First-principles data

N-niobia, under biaxial strain of -2% in the (001) plane by CHGNet 0.3.0 (machine-learned potential) => atomic volume 14.4 A^3/atom; vs experiment: unstrained Nb2O5 (C2/c): volume = 11.91 Å³/atom (diffraction)
InB$_{3}$N$_{2}$P$_{2}$ (space group #25), under biaxial strain of +1.5% in the (010) plane by HSE06 => theoretical electronic band gap 0.58 eV
WNbS$_{3}$Se (space group #156) by r2SCAN+D3(BJ) => electronic DOS in a window of about ±0.4 eV centered on the Fermi energy 0.369 states/eV per atom, Voigt–Reuss–Hill shear modulus 32.92 GPa, VRH-averaged elastic modulus E 82.87 GPa, stiffness matrix element C11 206.1 GPa, stiffness matrix element C12 61.84 GPa, stiffness matrix element C13 8.79 GPa
Cu$_{3}$K$_{2}$RbSb$_{2}$ (space group #166) by PBEsol => stiffness matrix element C13 14.72 GPa, stiffness matrix element C33 39.46 GPa, stiffness matrix element C44 16.44 GPa, Poisson's ratio (Hill) 0.270, longitudinal acoustic velocity (polycrystalline average) 2.936 km s⁻¹, transverse wave speed c$_{T}$ in a polycrystalline solid 1.649 km s⁻¹
Sn$_{2}$Cu$_{4}$MgSr (space group #166) by WC (remark: doubtful: it includes the strain energy of another functional's geometry) => enthalpy of formation -0.13 eV per atom
Cu$_{2}$Ge$_{3}$ (space group #194) by PBEsol => crystal density 7.152 g/cm³, nearest-neighbor distance averaged over all atoms 2.479 Å, a-axis length 3.968 Å, length of lattice vector c 11.75 Å, mean bond length between the Cu site and its 8 nearest neighbours 2.517 Å
MoKCs$_{2}$Br$_{6}$ (space group #225) by PBEsol+SOC => theoretical electronic band gap 1.33 eV
InPt$_{5}$Co$_{4}$ (space group #123) by r2SCAN => net magnetic moment μ 0.99 μB per atom
Ti$_{2}$CdSrN$_{4}$ (space group #99) by HSE06 => enthalpy of formation -1.09 eV per atom
Sc3InO6 (space group R3), on the lattice of Sc3VO6 by evGW0@r2SCAN => theoretical minimum direct band gap 6.432 eV, median optical transition energy E$_{med}$ 10.48 eV
YRu2NiGa4 (space group R-3m) by SevenNet-l3i5 (machine-learned potential) => Voigt–Reuss–Hill shear modulus 36.25 GPa, VRH-averaged elastic modulus E 98.62 GPa, stiffness matrix element C11 205.8 GPa, stiffness matrix element C12 125.8 GPa, stiffness matrix element C13 88.49 GPa, stiffness matrix element C33 117.2 GPa
Nb$_{2}$SrLi$_{2}$O$_{7}$ (space group #139), under biaxial strain of -1% in the (001) plane by PET-MAD-S 1.6 (machine-learned potential) => E$_{strain}$ 2.378 meV per atom, half-trace of the in-plane stress tensor (compression negative) -3.258 GPa
Ta4Os2NiPdSn4 (space group #82), ε_biax = -1.5% in the (001) plane by r2SCAN0+SOC => theoretical minimum direct band gap 1.946 eV
RhIn3 (space group P42/mnm) by r2SCAN => atomic volume 22.3 A^3/atom
BiTi$_{2}$As (space group #166) by PBEsol+DMFT => largest persistent d-electron local moment in the paramagnet 0.184 Bohr magnetons, maximum short-time (τ = 0) d-shell moment 1.664 Bohr magnetons, quasiparticle mass enhancement 1/Z 1.241
AgNiF$_{4}$ (space group #65) by vdW-DF-C09 => theoretical electronic band gap 0.00 eV
CuPtCo$_{2}$ (space group #99), same cell size and shape as Co$_{2}$NiCu by PBEsol+DMFT => theoretical electronic band gap 0.00 eV
Li2Ba2SbBi (space group P-6m2), +1.5% shear strain between [0001] and [11-20] by HSE06 (remark: doubtful) => electron band mass 0.34 mₑ
GdAu2Li (space group Fm-3m) by r2SCAN => electronic DOS in a window of about ±0.2 eV centered on the Fermi energy 0.576 states/eV per atom, average electron speed at the Fermi level 6.464 10⁵ m/s, spin polarization near E$_{F}$ 5.34 %, stiffness matrix element C11 90.04 GPa, stiffness matrix element C12 66.70 GPa, stiffness matrix element C44 -12.70 GPa
CoCl$_{3}$ (cobalt trichloride) (space group #148) by r2SCAN+rVV10 => median optical transition energy E$_{med}$ 4.000 eV, relative energy vs. the C2/m polymorph 0.65 meV per atom
FeRh4ZnSn2 (space group P4/mmm) by HSE06 (remark: not the ground state; doubtful: it includes the strain energy of another functional's geometry) => enthalpy of formation -0.65 eV per atom
CrAl12 (space group Im-3) by optB86b-vdW => electronic DOS in a window of about ±0.4 eV centered on the Fermi energy 0.399 states/eV per atom
Sr2Rh2Co (space group Immm) by PBEsol => atomic volume 21.1 A^3/atom
Ni$_{4}$MoHf$_{5}$ (space group #123) by PBEsol (remark: without LO-TO splitting) => highest-frequency Γ mode without LO–TO splitting 204 cm⁻¹
ZnSnPb$_{5}$Te$_{7}$ (space group #160) by PBEsol => enthalpy of formation -0.31 eV per atom
Ru$_{3}$Ir$_{3}$Nb$_{2}$ (space group #164) by SCAN (remark: doubtful: it includes the strain energy of another functional's geometry) => enthalpy of formation -0.46 eV per atom
C52H46Se4 (space group P-1) by TM (remark: doubtful: it includes the strain energy of another functional's geometry) => enthalpy of formation 0.01 eV per atom
RuNiW (space group #65) by r2SCAN => electronic DOS in a window of about ±0.2 eV centered on the Fermi energy 1.017 states/eV per atom
RaSr2Pb6As6 (space group P-31m) by r2SCAN => atomic volume 32.0 A^3/atom
RuY$_{2}$LiO$_{6}$ (space group #12), at 10 GPa by HSE06 => net magnetic moment μ 0.30 μB per atom
Co$_{2}$Fe$_{2}$Mn$_{3}$ (space group #69), at 1.5 GPa by PBEsol+DMFT => largest persistent d-electron local moment in the paramagnet 3.293 Bohr magnetons, maximum short-time (τ = 0) d-shell moment 3.523 Bohr magnetons
C$_{14}$H$_{4}$S$_{12}$ (space group #2), at 6 GPa by r2SCAN+D3(BJ) => maximum first-shell C–neighbour separation r$_{max}$ 1.350 Å, volumetric strain -19.29 %